First-principles data

Q: What does PBEsol give for Li2MgZnAs2 (space group P-4m2) (2 + 2 superlattice)?
A: The volume per atom is 18.2 Å³/atom.

Q: What does r2SCAN give for Al3As2Sb (space group P3m1) (-1% biaxial strain in the (0001) plane)?
A: The volume per atom is 24.6 Å³/atom.

Task: estimate the SevenNet-0 (machine-learned potential) result for V4ReMo3 (space group Fmmm, #69) (remark: doubtful: it relaxed to a cell whose proportions differ from the given one's by over 8%).
Answer: volume per atom 14.6 Å³/atom

Task: estimate the PET-OMat-S (machine-learned potential) result for ZnTe (under uniaxial strain of +1% in the [111] direction).
Answer: volume per atom 29.7 Å³/atom
Experiment gives unstrained ZnTe (F-43m) a volume of 28.22 Å³/atom (diffraction).

Q: What does r²SCAN+SOC give for Pb4Cd2Se5Te (space group P-3m1, #164) (ε_biax = -0.75% in the (0001) plane)?
A: The volume per atom is 27.8 Å³/atom.

Task: estimate the optB86b-vdW result for ScPdCuGe2 (space group I-4m2) (-1.2% biaxial strain in the (001) plane).
Answer: volume per atom 16.4 Å³/atom

Q: What does LDA give for InAlP2 (space group P3m1, #156) (ε_biax = +3% in the (0001) plane)?
A: The volume per atom is 23.2 Å³/atom.

Q: What does MACE-MPA-0 (machine-learned potential) give for NbV2C2 (space group R-3m, #166)?
A: The volume per atom is 11.1 Å³/atom.

Task: estimate the GFN1-xTB (tight binding) result for SiGe2 (space group C2221).
Answer: volume per atom 21.6 Å³/atom

Task: estimate the PBEsol result for CdInSbS (space group Cm, #8).
Answer: volume per atom 29.8 Å³/atom

Q: What does vdW-DF-cx give for K2CuIrH6 (space group P-3m1, #164)?
A: The volume per atom is 13.7 Å³/atom.

Q: What does r2SCAN give for Ga2Al3As5 (space group R3m, #160)?
A: The volume per atom is 22.8 Å³/atom.

Task: estimate the HSE06 result for CsLiMgO2 (space group C2/m, #12).
Answer: volume per atom 15.4 Å³/atom

Task: estimate the r2SCAN result for rutile GeO2 (space group P42/mnm, #136) (under uniaxial strain of +0.8% in the [110] direction).
Answer: volume per atom 9.4 Å³/atom
In experiments on unstrained GeO2 (P42/mnm), the volume is 9.21 Å³/atom (diffraction).

Q: What does PET-OMat-S (machine-learned potential) give for Ti4VCo (space group P4/mmm)?
A: The volume per atom is 15.1 Å³/atom.

Task: estimate the r²SCAN+SOC result for CaAuP (space group Amm2, #38).
Answer: volume per atom 20.9 Å³/atom
As measured, CaAuP (P63/mmc) has a volume of 20.47 Å³/atom (diffraction).

Q: What does PBEsol give for LaLuCo2Si2 (space group Imma)?
A: The volume per atom is 17.7 Å³/atom.

Q: What does rSCAN give for Rb2AsF5 (space group I4mm, #107)?
A: The volume per atom is 19.0 Å³/atom.

Task: estimate the SOGGA11 result for CdHgSTe (space group Cm, #8).
Answer: volume per atom 33.3 Å³/atom

Task: estimate the vdW-DF-cx result for SrAgIn (space group Imm2).
Answer: volume per atom 26.8 Å³/atom

Q: What does PBEsol give for Fe2Al (space group I4/mcm, #140)?
A: The volume per atom is 12.3 Å³/atom.

Task: estimate the r²SCAN+D3(BJ) result for rhombohedral CdSnO3 (under uniaxial strain of +1.5% in the [11-20] direction).
Answer: volume per atom 12.9 Å³/atom

Q: What does r2SCAN give for AuInGe (space group F-43m, #216)?
A: The volume per atom is 22.2 Å³/atom.

Task: estimate the MS-PBEl result for BaRh2Cu (space group R-3m, #166).
Answer: volume per atom 22.9 Å³/atom

Q: What does LDA give for chalcopyrite BeSiAs2 (space group I-42d)?
A: The volume per atom is 18.4 Å³/atom.

Q: What does PET-OMAD-S (machine-learned potential) give for Ba3SrZn4In4 (space group Pm)?
A: The volume per atom is 27.3 Å³/atom.

Q: What does PBEsol give for AlInGa2S4Se2 (space group P1) (+0.8% uniaxial strain along [010])?
A: The volume per atom is 23.4 Å³/atom.

Task: estimate the MACE-MPA-0+D3(BJ) (machine-learned potential) result for Bi2OS2 (space group P4/nmm, #129) (ε_biax = +3% in the (110) plane).
Answer: volume per atom 22.5 Å³/atom

Task: estimate the r²SCAN+SOC result for BaInPdCd (space group R3m, #160).
Answer: volume per atom 28.8 Å³/atom

Q: What does r2SCAN give for Ca2AuN (space group R3m, #160)?
A: The volume per atom is 20.2 Å³/atom.
As measured, Ca2AuN (Cmcm) has a volume of 19.89 Å³/atom (diffraction).

Q: What does vdW-DF3-opt1 give for ScTlS2 (space group R-3m, #166)?
A: The volume per atom is 22.5 Å³/atom.

Q: What does PBEsol give for MgLaAg2Zn2 (space group P-3m1, #164)?
A: The volume per atom is 20.2 Å³/atom.